Calculated properties

- monoclinic Ba21OSe6S8F12 [Cm]: DFT (r2SCAN) average volume per atom 28.7 Å^3/atom
- hexagonal Hf3Mg2Na [P-6m2]: r2SCAN+rVV10 average volume per atom 23.5 Å^3/atom
- tetragonal dibismuth trimolybdenum dodecaoxide (Bi2Mo3O12) [P-4]: r2SCAN+rVV10 average volume per atom 14.2 Å^3/atom; vs observed: Bi2Mo3O12 (P21/c): volume 13.99 Å³/atom (diffraction)
- TaPt4 [I4/m]: DFT (r2SCAN) average volume per atom 15.6 Å^3/atom